First-principles data

Experimentally, InP (F-43m) has a Debye temperature of 425 K. Calculations on wurtzite InP [P63mc] with WC yield an elastic Debye temperature of 291.4 K.
With LDA, we obtain for C1 Si5 [P3m1, No. 156] an elastic Debye temperature of 647.9 K.
With PBE, we obtain for Hf1 N2 Zr1 [P4/mmm, No. 123] an elastic Debye temperature of 562.3 K.
With PET-OMat-S (machine-learned potential), we obtain for Ge5 Si4 Sn1 [Cm, No. 8] an elastic Debye temperature of 374.3 K.
With PBE, we obtain for C2 Ga1 V1 [P63mc, No. 186] an elastic Debye temperature of 498.7 K.
Calculations on calcium digermanide [I4/mmm, No. 139] with MACE-MPA-0 (machine-learned potential) yield an elastic Debye temperature of 202.7 K.
Calculations on Hf1 N2 Ti1 [Pmmn, No. 59] with r2SCAN yield an elastic Debye temperature of 595.4 K.
Calculations on Ge2 O6 Sn1 Ti1 [R3m, No. 160] with PBE yield an elastic Debye temperature of 376.9 K.
When InBi (B10 tetragonal, P4/nmm) is measured, the Debye temperature is 140 K (calorimetric, low-temperature limit). With PET-OMat-S (machine-learned potential), we obtain for zincblende indium monobismuthide an elastic Debye temperature of 116.1 K.
With LDA, we obtain for ZrTe2 [Pa-3] an elastic Debye temperature of 196.1 K.
Calculations on NaGaO2 [Pna21] with PBEsol yield an elastic Debye temperature of 408.1 K.
Calculations on In4PAsSb2 [Pm] with PET-OMat-S (machine-learned potential) yield an elastic Debye temperature of 219.9 K.
Calculations on As1 Cd1 P1 Rb4 [R3m, No. 160] with PBEsol yield an elastic Debye temperature of 141.2 K.
When CuO (C2/c) is measured, the Debye temperature is 390 K (calorimetric, low-temperature heat capacity). Calculations on copper monoxide [P63mc, No. 186] with PBE yield an elastic Debye temperature of 279.5 K.
Calculations on K3SbTe4 [R3c] with PET-OMAD-S+D3(BJ) (machine-learned potential) (remark: doubtful) yield an elastic Debye temperature of 167.0 K.
Experiment gives HgTe (sphalerite, F-43m) a Debye temperature of 141 K. With PET-OMat-S (machine-learned potential), we obtain for rock-salt HgTe [Fm-3m] (started as rocksalt) an elastic Debye temperature of 154.1 K.
With PBEsol, we obtain for As2 Ga4 P1 Sb1 [Pm, No. 6] an elastic Debye temperature of 320.0 K.
Calculations on As4 Ga6 N1 P1 [Pmm2, No. 25] with PET-OMat-S (machine-learned potential) yield an elastic Debye temperature of 349.4 K.
With PET-MAD-S 1.6 (machine-learned potential), we obtain for InAl5As6 [Pmm2] an elastic Debye temperature of 347.0 K.
Calculations on As1 Ga2 In1 P2 [P3m1, No. 156] with PBEsol yield an elastic Debye temperature of 337.9 K.
With PBEsol, we obtain for Al2 Ga1 In1 S6 [P-3m1, No. 164] an elastic Debye temperature of 361.3 K.
Calculations on mercury oxide [P3121, No. 152] with PBE yield an elastic Debye temperature of 124.6 K.
As measured, Fe (Im-3m) has a Debye temperature of 453 K (calorimetric, fit to whole heat capacity curve). Calculations on bcc elemental iron [Im-3m, No. 229] with r2SCAN yield an elastic Debye temperature of 426.6 K.
With MACE-MPA-0 (machine-learned potential), we obtain for Al4 As1 P3 [Cm, No. 8] an elastic Debye temperature of 477.9 K.